| crystal | symmetry | case | theory | remark | result | lab value |
|---|---|---|---|---|---|---|
| gallium aluminum nitride GaAlN2 | P3m1 | neutral antisite Al on the Ga sublattice (site 2 of 3), 48-atom cell | optB88-vdW | - | computed largest Eg near the Fermi energy 2.553 eV; computed energy separation between the highest filled and lowest empty states 2.553 eV | - |
| magnesium zinc oxide MgZn3O4 | Pmm2 | neutral O monovacancy (next to 1 Mg and 3 Zn), under -1% of biaxial strain in the (001) plane, 32-atom cell | HSE06@PBE | - | computed largest Eg near the Fermi energy 3.080 eV; computed energy separation between the highest filled and lowest empty states 3.080 eV | MgZn3O4 (alloy, P63mc): band gap 3.83 eV (film, optical absorption) |
| SiGe | Imm2 | - | DFT-PBEsol | - | computed largest Eg near the Fermi energy 0.319 eV; computed energy separation between the highest filled and lowest empty states 0.319 eV | Si0.5Ge0.5 (alloy, amorphous): optical gap 1.45 eV (film, hydrogenated a-Si,Ge:H, about 50 at.% Ge, glow discharge, Tauc plot) |
| Cd2Zn3S5 | Cm | neutral S vacancy (site 5 of 5), 30-atom cell | DFT (LDA) | - | computed largest Eg near the Fermi energy 1.169 eV; computed energy separation between the highest filled and lowest empty states 1.169 eV | - |
| hexagonal La2O3 | P-3m1 | under +1.5% of biaxial strain in the (0001) plane | PBE+D3 | - | computed largest Eg near the Fermi energy 3.739 eV; computed energy separation between the highest filled and lowest empty states 3.739 eV | unstrained La2O3 (hexagonal, P-3m1): band gap 5.8 eV |
| cadmium zinc sulfide CdZnS2 | P3m1 | - | DFT-r2SCAN | - | computed largest Eg near the Fermi energy 1.874 eV; computed energy separation between the highest filled and lowest empty states 1.874 eV | - |
| tetragonal GeO2 | - | substitutional P on the O site, 6.25% P | DFT-PBEsol | doubtful | computed largest Eg near the Fermi energy 0.459 eV | undoped GeO2 (rutile, P42/mnm): band gap 4.6 eV (single crystal, spectroscopic ellipsometry) |
| WMoSe2S2 | P-6m2 | substitutional Cr on the W site, 1 in 4 | DFT-PBE | doubtful | computed largest Eg near the Fermi energy 0.463 eV; computed energy separation between the highest filled and lowest empty states 0.463 eV | WMoSe2S2 (alloy, P63/mmc): optical gap 1.74 eV (nanostructure, UV-Vis absorbance) |
| hafnium zirconium sulfide HfZr2S6 | P-3m1 | - | HSE06@PBE | - | computed largest Eg near the Fermi energy 1.853 eV; computed energy separation between the highest filled and lowest empty states 1.853 eV | - |
| YScInN3 | Imm2 | Ge substituting for In, 1 in 5 | r2SCAN+rVV10 | - | computed largest Eg near the Fermi energy 0.824 eV; computed energy separation between the highest filled and lowest empty states 0.191 eV | - |
| SrB4S7 | Pmn21 | substitutional As on the S site (site 4 of 4), 3.57% As | HSE06@PBE | doubtful | computed largest Eg near the Fermi energy 1.470 eV | - |
| gallium aluminum arsenide Ga2Al3As5 | Cm | - | HSE06@PBE | - | computed largest Eg near the Fermi energy 1.782 eV; computed energy separation between the highest filled and lowest empty states 1.782 eV | - |
| Al12P9Sb2As | Cm | - | HSE06@PBE | - | computed largest Eg near the Fermi energy 1.172 eV; computed energy separation between the highest filled and lowest empty states 1.172 eV | - |
| gallium nitride GaN | - | neutral N monovacancy, 36-atom cell | DFT-r2SCAN | doubtful: the moment doesn't fit the electron count, so bands are partly filled on this k-mesh | computed largest Eg near the Fermi energy 2.421 eV; computed energy separation between the highest filled and lowest empty states 0.000 eV | undoped GaN (wurtzite, P63mc): band gap 3.42 eV (300 K) |
| Sn3SSeTe | P3m1 | neutral Se self-interstitial, 24-atom cell | DFT-HSE06 | - | computed largest Eg near the Fermi energy 0.244 eV; computed energy separation between the highest filled and lowest empty states 0.244 eV | - |
| dolomite-type BaB2TiO6 | R-3 | neutral B monovacancy, 30-atom cell | DFT-HSE06 | doubtful | computed largest Eg near the Fermi energy 1.984 eV | - |
| GeSiO4 | Cmmm | substitutional In on the Ge site, 1 in 4 | DFT (LDA) | - | computed largest Eg near the Fermi energy 2.876 eV; computed energy separation between the highest filled and lowest empty states 0.000 eV | - |
| boron subarsenide (B6As) | - | neutral antisite B on the As sublattice, 28-atom cell | WC | - | computed largest Eg near the Fermi energy 2.531 eV; computed energy separation between the highest filled and lowest empty states 0.000 eV | undoped B6As (R-3m): band gap 3.47 eV (0 K, photoluminescence at 8-294 K) |
| scandium thallium sulfide ScTlS2 | P63/mmc | substitutional Ca on the Tl site, 1 in 8 | AM05 | - | computed largest Eg near the Fermi energy 0.906 eV; computed energy separation between the highest filled and lowest empty states 0.000 eV | undoped ScTlS2 (P63/mmc): band gap 1.51 eV (optical) |
| Ga8Se5S3 | - | neutral Ga monovacancy (site 1 of 8) in a sheet, 32-atom cell | r2SCAN+D3(BJ) | - | computed largest Eg near the Fermi energy 1.991 eV; computed energy separation between the highest filled and lowest empty states 0.000 eV | - |
| cadmium manganese telluride Cd3MnTe4 | Pmm2 | substitutional I on the Te site (next to 3 Cd and 1 Mn), 1 in 16 | DFT-PBEsol | - | computed largest Eg near the Fermi energy 0.749 eV; computed energy separation between the highest filled and lowest empty states 0.000 eV | - |
| Ge3Si5 | P1 | substitutional Al on the Ge site (site 1 of 3), 1 in 12 | DFT-PBE | - | computed largest Eg near the Fermi energy 0.530 eV; computed energy separation between the highest filled and lowest empty states 0.000 eV | - |
| Pb6Zn2S3Se5 | Pm | - | r2SCAN+rVV10 | - | computed largest Eg near the Fermi energy 0.951 eV; computed energy separation between the highest filled and lowest empty states 0.951 eV | - |
| hafnium zirconium oxide Hf3ZrO8 | Amm2 | - | SCAN | - | computed largest Eg near the Fermi energy 4.893 eV; computed energy separation between the highest filled and lowest empty states 4.893 eV | - |